{"compound": "Ga3AlP4", "space_group": "R3m", "system": "on the lattice of Ga3AlAs4", "method": "PBEsol", "average electron effective mass [m₀]": 0.08}
{"compound": "calcite CaCO3", "space_group": "R-3c", "system": "-1.5% uniaxial strain along [0001]", "method": "PBEsol", "average electron effective mass [m₀]": 1.76}
{"compound": "HgZn2Se2Te", "space_group": "#156", "method": "mBJ", "average electron effective mass [m₀]": 0.13}
{"compound": "AlB2N3", "space_group": "#119", "system": "+1% biaxial strain in the (100) plane, other dimensions held", "method": "PBEsol+D3(BJ)", "average electron effective mass [m₀]": 0.43}
{"compound": "MgZn2S3", "space_group": "#119", "method": "PBE+D4", "average electron effective mass [m₀]": 0.19}
{"compound": "zinc-blende CdTe", "space_group": "F-43m", "system": "-2% uniaxial strain along [111]", "observed": "unstrained CdTe (F-43m): electron mass 0.11 m_e (density-of-states)", "method": "PBEsol", "average electron effective mass [m₀]": 0.06}
{"compound": "hexagonal CdSe", "system": "at 1 GPa", "observed": "CdSe (wurtzite, P63mc) at ambient pressure: electron mass 0.13 m_e (300 K)", "method": "PBE", "average electron effective mass [m₀]": 0.06}
{"compound": "ZnO", "observed": "electron mass 0.27 m_e (mean value)", "method": "PBEsol+U", "average electron effective mass [m₀]": 0.17}
{"compound": "Na2Te", "space_group": "#225", "system": "-2.4% biaxial strain in the (001) plane", "method": "GLLB-SC", "average electron effective mass [m₀]": 0.27}
{"compound": "ScGaAlN3", "space_group": "#107", "system": "+3% shear strain between [110] and [001]", "method": "LDA", "remark": "doubtful", "average electron effective mass [m₀]": 0.24}
{"compound": "hexagonal La2O2S", "space_group": "P-3m1", "system": "+4.5% biaxial strain in the (0001) plane", "method": "PBE", "average electron effective mass [m₀]": 1.06}
{"compound": "Cs3NaCl4", "space_group": "Pm-3m", "method": "LDA", "average electron effective mass [m₀]": 0.45}
{"compound": "K3AgBr4", "space_group": "#221", "method": "LDA", "average electron effective mass [m₀]": 0.27}
{"compound": "Sc2InYN4", "space_group": "R-3m", "method": "PBEsol", "average electron effective mass [m₀]": 0.39}
{"compound": "anatase TiO2", "space_group": "I41/amd", "system": "+1% biaxial strain in the (001) plane", "observed": "unstrained TiO2 (anatase, I41/amd): electron mass 1 m_e (smallest effective mass, slightly oxygen-deficient)", "method": "GFN1-xTB (tight binding)", "remark": "doubtful", "average electron effective mass [m₀]": 1.08}
{"compound": "ZnTe", "system": "at 2 GPa", "observed": "ZnTe (F-43m) at ambient pressure: electron mass 0.13 m_e", "method": "PBEsol", "average electron effective mass [m₀]": 0.09}
{"compound": "YGaN2", "space_group": "P-4m2", "method": "PBE", "average electron effective mass [m₀]": 0.22}
{"compound": "ordered Ba0.25Sr0.75S", "space_group": "#221", "method": "LDA", "average electron effective mass [m₀]": 0.41}
{"compound": "antifluorite Li2Te", "space_group": "Fm-3m", "method": "LDA", "average electron effective mass [m₀]": 0.35}
{"compound": "c-BP", "system": "-4.5% biaxial strain in the (111) plane, other dimensions held", "observed": "unstrained BP (zincblende, F-43m): electron mass 0.67 m_e (300 K)", "method": "WC", "average electron effective mass [m₀]": 0.35}
{"compound": "CaCN2", "space_group": "#166", "system": "+1.6% biaxial strain in the (0001) plane", "method": "PBE", "average electron effective mass [m₀]": 0.63}
{"compound": "ScAgSe2", "space_group": "#164", "system": "+0.75% biaxial strain in the (0001) plane", "method": "rev-vdW-DF2", "average electron effective mass [m₀]": 0.56}
{"compound": "ordered Ga0.25Al0.75Sb", "space_group": "#121", "method": "PBE+D3", "average electron effective mass [m₀]": 0.14}
{"compound": "MgZn2Te3", "space_group": "#156", "method": "r2SCAN", "average electron effective mass [m₀]": 0.14}